Formula  Symmetry  Case  Method  Remark  Result  measured
hexagonal lithium peroxide  P6₃/mmc  [112̄0] axis strained uniaxially by -0.5%  PET-OMAD-S+D3(BJ) (machine-learned potential)  -  atomic volume 8 Å³ per atom  unstrained LiO (P63/mmc): volume 8.37 Å³/atom (diffraction)
orthorhombic TiCoCuAl  Pmmm  -  r2SCAN meta-GGA  -  atomic volume 13 Å³ per atom  -
CdGdPtGe2  I-4m2  -  r2SCAN meta-GGA  -  min. optical phonon freq. at Γ (imag. as negative) 56.41 cm^-1  -
rhombohedral Pb₄SnSe₂Te₃  R3m  under biaxial strain of -4.5% in the (0001) plane, other dimensions fixed  HSEsol+SOC  -  computed bandgap 0.0 eV  -
hexagonal Fe₂Ge  P6₃/mmc  -  HSE06 hybrid DFT  doubtful  atomic volume 14 Å³ per atom  -
In3Ga2As4Sb  R3m  -  r2SCAN meta-GGA  without LO-TO splitting  highest Γ-point phonon frequency 255 cm^-1  -
orthorhombic Nb₄Mo₃Ni  Pmmm  -  MACE-MPA-0 (machine-learned potential)  -  atomic volume 16 Å³ per atom  -
tetragonal Ti₆Nb₄CoPd  I4/mmm  -  DFT (PBEsol)  -  density of states N(E) averaged over approximately EF ± 0.4 eV 1.258 states/eV per atom  -
tetragonal ordered Hf₀.₅Zr₀.₅TiAs  I4mm  -  r2SCAN meta-GGA  -  formation enthalpy -1.1 eV per atom  -
monoclinic Pb₃Ge₃S₂Se₂Te₂  Cm  fixed Sn₃Ge₃S₂Se₂Te₂ cell  r2SCAN meta-GGA  doubtful: it relaxed to a cell whose proportions differ from the given one's by over 8%  computed minimum direct band gap 0.988 eV  -
hexagonal nickel carbodiimide  P6̄m2  under an applied pressure of 8 GPa  B3LYP  -  magnetization M 0.0 μB/atom  -
Sc2PbSnO6  R3  -  HISS+SOC  -  computed minimum direct band gap 3.961 eV  -
cubic TiTaWCu  F4̄3m  -  r2SCAN meta-GGA  -  bulk resistivity at room temperature 26 μΩ-cm  -
tetragonal V₂NbRu  P4/mmm  -  r2SCAN meta-GGA  -  density of states N(E) averaged over approximately EF ± 0.4 eV 0.627 states/eV per atom; highest Gamma-point phonon wavenumber of the calculated cell 313.0 cm^-1  -
monoclinic YScSeS  Cm  -  PET-OMat-S (machine-learned potential)  -  G_VRH 49.05 GPa; Hill-averaged Young's modulus 123.1 GPa; highest Gamma-point phonon wavenumber of the calculated cell 333.2 cm^-1; excess enthalpy over a mechanical mixture of R3m Sc₂SeS and R3m Y₂SeS 16.54 meV per atom; VRH Poisson's ratio 0.255; longitudinal wave velocity of the polycrystalline aggregate 5.557 km/s  -
trigonal GeSi₅  P3m1  -  SCAN+rVV10  -  atomic volume 20 Å³ per atom  -
tetragonal PbAgO₂  P4/mmm  -  HSE06 hybrid DFT  -  K0 107 GPa  -
monoclinic ZrW₂S₅Se  Cm  -  r2SCAN+rVV10  -  formation enthalpy -1.0 eV per atom  -
rhombohedral K₂LiP  R3m  -  PET-OMat-S (machine-learned potential)  doubtful: it relaxed to a cell whose proportions differ from the given one's by over 8%  C44 5.90 GPa; VRH Poisson's ratio 0.191; longitudinal wave velocity of the polycrystalline aggregate 3.663 km/s; vt (polycrystal) 2.263 km/s; Debye characteristic temperature from elastic data 236.4 K  -
trigonal TiCrSe₂  P3̄1m  -  DFT (PBEsol)  doubtful  density of states N(E) averaged over approximately EF ± 0.4 eV 0.725 states/eV per atom; spin polarization ratio near the Fermi energy -2.78 %; G_VRH 49.07 GPa; Hill-averaged Young's modulus 120.5 GPa; highest Gamma-point phonon wavenumber of the calculated cell 264.8 cm^-1; maximum local spin moment 3.054 Bohr magnetons  -
CuNbF6  Fm-3m  -  DFT-LDA  -  atomic volume 16 Å³ per atom  -
YPd4Ag  F-43m  -  optB86b-vdW  -  atomic volume 17 Å³ per atom  -
cubic Ba₂Rh  Fm3̄m  -  PBEsol+DMFT  -  computed bandgap 0.0 eV  -
orthorhombic Al₃NP₂  Imm2  under an applied pressure of 20 GPa  DFT (PBEsol)  -  min. optical phonon freq. at Γ (imag. as negative) 98.41 cm^-1  -